zinc-blende GaSb (F-43m), on the lattice of GaBi by DFT (PBEsol) (remark: without LO-TO splitting) => maximum zone-center phonon frequency (no LO-TO splitting) 191 cm-1; vs experiment: GaSb (F-43m): highest zone-centre phonon 226 cm⁻¹ (by Raman scattering, on a bulk sample)
β-silicon nitride (No. 176), under 20 GPa pressure by DFT (PBEsol) (remark: without LO-TO splitting) => maximum zone-center phonon frequency (no LO-TO splitting) 1128 cm-1; vs experiment: Si3N4 (P63/m) at ambient pressure: highest zone-centre phonon 1047 cm⁻¹ (Raman)